{"compound": "FeGe2", "space_group": "Fmmm", "system": "at 20 GPa", "method": "GGA-PBEsol", "lattice constant a [Å]": 4.732, "lattice constant b [Å]": 7.942, "lattice constant c [Å]": 7.958, "density [g/cm³]": 8.932, "mean distance to the nearest neighbour [Å]": 2.409, "shortest distance from Fe to its first shell of neighbours [Å]": 2.366, "observed": "FeGe2 (tetragonal, I4/mcm) at ambient pressure: density 7.7 g/cm³"}
{"compound": "NaB2VO6", "space_group": "Pmn21", "method": "PBE+U", "lattice constant a [Å]": 7.359, "lattice constant b [Å]": 4.590, "lattice constant c [Å]": 8.077}
{"compound": "A15 triniobium aluminide", "method": "GGA-PBEsol", "lattice constant a [Å]": 5.140, "density [g/cm³]": 7.478, "mean distance to the nearest neighbour [Å]": 2.646, "observed": "a = 5.187 Å (experimental column of Table I), density 7.29 g/cm³"}
{"compound": "beta-tridymite SiO2", "space_group": "P63/mmc", "system": "+1% biaxial strain in the (0001) plane", "method": "GGA-PBEsol", "lattice constant a [Å]": 5.312, "lattice constant c [Å]": 8.520, "density [g/cm³]": 1.917, "mean distance to the nearest neighbour [Å]": 1.615, "shortest distance from Si to its first shell of neighbours [Å]": 1.610, "longest distance from Si to its first shell of neighbours [Å]": 1.619, "observed": "unstrained SiO2 (high tridymite, P63/mmc): density 2.2 g/cm³ (given as specific gravity); unstrained SiO2 (α-tridymite, P63/mmc): a = 5.01, c = 8.18 Å (hexagonal cell)"}
{"compound": "InAlGa2O6", "space_group": "Cm", "method": "r2SCAN meta-GGA", "lattice constant a [Å]": 11.38, "lattice constant b [Å]": 3.113, "lattice constant c [Å]": 6.632, "density [g/cm³]": 5.611, "mean distance to the nearest neighbour [Å]": 1.860, "β of the conventional cell [°]": 108.2}
{"compound": "MgO (magnesium oxide)", "space_group": "Fm-3m", "system": "at 4.5 GPa", "method": "r2SCAN meta-GGA", "lattice constant a [Å]": 4.160, "density [g/cm³]": 3.717, "mean distance to the nearest neighbour [Å]": 2.080, "shortest distance from O to its first shell of neighbours [Å]": 2.080, "longest distance from O to its first shell of neighbours [Å]": 2.080, "change in volume [%]": -2.442, "observed": "MgO (Fm-3m) at ambient pressure: density 3.58 g/cm³ (Irtran 5); MgO (rock-salt, Fm-3m) at ambient pressure: a = 4.21 Å (298 K)"}
{"compound": "Mg7La", "space_group": "P4/mmm", "system": "-1% biaxial strain in the (001) plane", "method": "GGA-PBEsol", "lattice constant a [Å]": 4.920, "lattice constant c [Å]": 8.057, "density [g/cm³]": 2.631, "mean distance to the nearest neighbour [Å]": 3.134, "shortest distance from La to its first shell of neighbours [Å]": 3.278, "longest distance from La to its first shell of neighbours [Å]": 3.479}
{"compound": "InGaAl2N4", "space_group": "I-42m", "method": "GGA-PBE", "lattice constant a [Å]": 4.604, "lattice constant c [Å]": 9.141, "density [g/cm³]": 5.048, "mean distance to the nearest neighbour [Å]": 1.959, "shortest distance from Ga to its first shell of neighbours [Å]": 1.972, "longest distance from Ga to its first shell of neighbours [Å]": 1.972}
{"compound": "Sr2FeF6", "space_group": "Cmce", "method": "PBE+U", "lattice constant a [Å]": 16.96, "lattice constant b [Å]": 5.810, "lattice constant c [Å]": 5.807}
{"compound": "murashkoite (iron monophosphide)", "system": "-2% biaxial strain in the (010) plane", "method": "GGA-PBE", "lattice constant a [Å]": 5.056, "lattice constant b [Å]": 3.110, "lattice constant c [Å]": 5.656, "density [g/cm³]": 6.486, "mean distance to the nearest neighbour [Å]": 2.203, "shortest distance from P to its first shell of neighbours [Å]": 2.203, "observed": "FeP (orthorhombic MnP-type, Pnma): a = 5.197, b = 3.099, c = 5.794 Å (300 K, Pnma setting, diffraction, on the paper's own axes); unstrained FeP (orthorhombic, Pnma): density 6.07 g/cm³"}
{"compound": "Fe2CoNiB4", "space_group": "Pm", "method": "GGA-PBEsol", "lattice constant a [Å]": 3.940, "lattice constant b [Å]": 2.986, "lattice constant c [Å]": 5.207, "density [g/cm³]": 7.389, "mean distance to the nearest neighbour [Å]": 1.950, "β of the conventional cell [°]": 90.85}
{"compound": "AuAgSn8", "space_group": "C222", "method": "GGA-PBEsol", "lattice constant a [Å]": 6.506, "lattice constant b [Å]": 11.68, "lattice constant c [Å]": 6.559, "density [g/cm³]": 8.356, "mean distance to the nearest neighbour [Å]": 2.860, "shortest distance from Ag to its first shell of neighbours [Å]": 2.864}
{"compound": "K2CoMnF8", "space_group": "P21/c", "method": "PBE+U", "lattice constant a [Å]": 5.870, "lattice constant b [Å]": 7.732, "lattice constant c [Å]": 7.739, "β of the conventional cell [°]": 90.00}
{"compound": "Cd2Zn8S8TeSe", "space_group": "Pm", "system": "+1.5% uniaxial strain along [100]", "method": "GGA-PBEsol", "lattice constant a [Å]": 6.876, "lattice constant b [Å]": 3.900, "lattice constant c [Å]": 16.24, "density [g/cm³]": 4.663, "mean distance to the nearest neighbour [Å]": 2.360, "shortest distance from S to its first shell of neighbours [Å]": 2.299}
{"compound": "Co3NiC2", "space_group": "Pm", "system": "-1.2% biaxial strain in the (001) plane", "method": "GGA-PBEsol", "lattice constant a [Å]": 4.241, "lattice constant b [Å]": 2.808, "lattice constant c [Å]": 4.440, "density [g/cm³]": 8.153, "mean distance to the nearest neighbour [Å]": 1.865, "shortest distance from Ni to its first shell of neighbours [Å]": 1.912}
{"compound": "Na3H6VO7", "space_group": "R3", "method": "GGA-PBE", "lattice constant a [Å]": 8.595, "lattice constant c [Å]": 7.840, "density [g/cm³]": 2.364, "mean distance to the nearest neighbour [Å]": 1.449, "observed": "a = 8.51, c = 7.788 Å (298 K, X-ray diffraction)"}